{"compound": "KNbO3", "space_group": "P4mm", "system": "-2.25% uniaxial strain along [110]", "method": "LDA", "calculated band gap [eV]": 1.55}
{"compound": "tetragonal BaCaSn2O6", "space_group": "P4/mmm, #123", "system": "on the lattice of BaCaTi2O6", "method": "HSEsol", "calculated band gap [eV]": 4.77}
{"compound": "trigonal ordered W0.5Mo0.5N", "space_group": "P3m1, #156", "system": "+3% biaxial strain in the (0001) plane", "method": "PBEsol", "calculated band gap [eV]": 0.00}
{"compound": "cubic Ba2ZrTiO6", "space_group": "Fm-3m, #225", "method": "SCAN", "calculated band gap [eV]": 2.73, "expt.": "Ba2ZrTiO6 (alloy, Pm-3m): band gap = 3.3 eV (diffuse reflectance)"}
{"compound": "Al3As2Sb", "space_group": "P3m1", "system": "+0.5% biaxial strain in the (0001) plane", "method": "r2SCAN", "calculated band gap [eV]": 0.77}
{"compound": "hexagonal BaSrV2O6", "space_group": "P-6m2, #187", "method": "LDA", "calculated band gap [eV]": 0.00}
{"compound": "orthorhombic Sc3AlGaN5", "space_group": "Imm2, #44", "system": "+2.25% biaxial strain in the (010) plane", "method": "PBE", "calculated band gap [eV]": 0.81}
{"compound": "cubic Ge3N4", "space_group": "I-43d, #220", "method": "RPBE", "calculated band gap [eV]": 2.17}
{"compound": "RbCaInP2", "space_group": "P-4m2", "method": "HSE06@PBE", "calculated band gap [eV]": 1.55}
{"compound": "Ge7Si", "space_group": "Amm2", "system": "+6.75% shear strain between [001] and [100]", "method": "HSE06", "calculated band gap [eV]": 0.00}
{"compound": "Mg2GeSiO6", "space_group": "Cc", "system": "+1.5% shear strain between [100] and [010]", "method": "HSEsol", "calculated band gap [eV]": 5.36}
{"compound": "orthorhombic RuPdGe2", "space_group": "Pmn21, #31", "method": "mBJ", "calculated band gap [eV]": 0.00}